DFT results

Within HSE06@PBE, InGa2P2As (space group Imm2) is found to have a calculated band gap of 1.2 eV.

When ScN (Fm-3m) is measured, the band gap is 0.9 eV. Within PBE0, zinc-blende ScN is found to have a calculated band gap of 4.4 eV.

In experiments on unstrained GeSe (Pnma), the band gap is 1.0 eV (single crystal, optical absorption). GeSe (space group Fm-3m) (at the lattice parameters of SnSe) was studied in PBEsol, where its calculated band gap equals 0.3 eV.

Within PBEsol, KYHf2O6 (space group Amm2) is found to have a calculated band gap of 4.0 eV.

Within HSE06, Al2InP3 (space group P3m1) is found to have a calculated band gap of 2.0 eV.

Experimentally, SnS2 (P-3m1) has a band gap of 2.3 eV (hexagonal). Within PBE0, 2H-SnS2 (space group P-3m1) is found to have a calculated band gap of 2.7 eV.

Within PW91, Ru4GeSi3 (space group R3) is found to have a calculated band gap of 0.2 eV.

Within PBE, NiPd3FeMn3 (space group Imm2) (-3% uniaxial strain parallel to [100]) (remark: not the ground state) is found to have a calculated band gap of 0.0 eV.

Experiment gives unstrained PbFe0.5Nb0.5O3 (perovskite, Cm) a band gap of 2.55 eV (powder, UV-Vis spectroscopy). Within PBE, Pb2FeNbO6 (space group P4/mmm) (-1% biaxial strain in the (100) plane) is found to have a calculated band gap of 0.0 eV.

W2Zn3Mg3N8 (space group Pm) was studied in HSE06@PBE, where its calculated band gap equals 4.3 eV.

Within r²SCAN, HfZrN2 (space group P-6m2) (on the lattice of HfTiN2) is found to have a calculated band gap of 0.0 eV.

In experiments on unstrained AlN (wurtzite, P63mc), the band gap is 6.2 eV (298 K). wurtzite AlN (+0.5% uniaxial strain parallel to [1-100]) was studied in HSE06@PBE, where its calculated band gap equals 5.5 eV.

AlScN2 (space group R-3m) was studied in LDA (VWN), where its calculated band gap equals 0.6 eV.

AlInO3 (space group P6_3/mmc) was studied in LDA, where its calculated band gap equals 2.4 eV.

Within PBE0@PBE, ZnSO4 (space group F-43m) is found to have a calculated band gap of 7.3 eV.

ZnHgS2 (space group P3m1) (at the lattice parameters of HgZnSe2) was studied in PBE+D3(BJ) (remark: doubtful: the gap is so narrow that the bands may be crossed or inverted), where its calculated band gap equals 0.1 eV.

InLiCs2Br6 (space group I4/mmm) was studied in GLLB-SC, where its calculated band gap equals 3.5 eV.

In experiments on unstrained LaRu3Si2 (phase not stated), the band gap is 0 eV (a metal, no gap). Within LDA, LaRu3Si2 (space group P6/mmm) (+2.4% biaxial strain in the (0001) plane, other dimensions held) is found to have a calculated band gap of 0.0 eV.

Within HSE06@PBE, HfZrSr2O6 (space group Amm2) (input structure: Amm2 (No. 38)) is found to have a calculated band gap of 5.5 eV.

IrTi2HfSi4 (space group Pm) ((001) biaxial strain, ε = -3%) was studied in PBEsol, where its calculated band gap equals 0.0 eV.

TiZrSr2O6 (space group Pmm2) was studied in r²SCAN, where its calculated band gap equals 2.9 eV.

HfWSe2Te2 (space group P-6m2) (-2% uniaxial strain parallel to [11-20]) was studied in r²SCAN+D3(BJ), where its calculated band gap equals 0.0 eV.

As measured, AgSbO3 (R-3) has a band gap of 2.5 eV (ilmenite, ceramic, 300 K, spectroscopic ellipsometry). Within LDA, ilmenite-type AgSbO3 is found to have a calculated band gap of 0.0 eV.

SnCdO2 (space group P4mm) was studied in PBEsol+D3(BJ), where its calculated band gap equals 0.2 eV.

When unstrained TiSrO3 (cubic perovskite, Pm-3m) is measured, the band gap is 3.2 eV. tausonite (TiSrO3) ((001) biaxial strain, ε = -1.6%) was studied in PBE0, where its calculated band gap equals 4.1 eV.

When unstrained YN (Fm-3m) is measured, the band gap is 1.5 eV. Within PBEsol, rock-salt YN (space group Fm-3m) (+1.6% biaxial strain in the (001) plane) is found to have a calculated band gap of 0.0 eV.

Within GW (G0W0@PBE), ZnBeO2 (space group P3m1) (-1% uniaxial strain parallel to [1-100]) is found to have a calculated band gap of 4.0 eV.

When unstrained ZnS (4H, P63mc) is measured, the band gap is 3.85 eV. 4H-ZnS ((0001) biaxial strain, ε = +0.8%) was studied in HSE06@PBE, where its calculated band gap equals 3.1 eV.

InBAl2As4 (space group Pm) (-2.4% uniaxial strain along [100]) was studied in r²SCANh, where its calculated band gap equals 1.3 eV.

Ir2NbHfO8 (space group C2/m) (+1% uniaxial strain parallel to [001]) was studied in PBEsol, where its calculated band gap equals 0.0 eV.

Measurements on unstrained NiTa2 (C16, I4/mcm) find a band gap of 0 eV (a metal, no gap). NiTa2 (space group I4/mcm) (at the lattice parameters of Zr2Ni) was studied in PBEsol, where its calculated band gap equals 0.0 eV.

Within r²SCAN, RhIrO4 (space group Pmn21) is found to have a calculated band gap of 0.0 eV.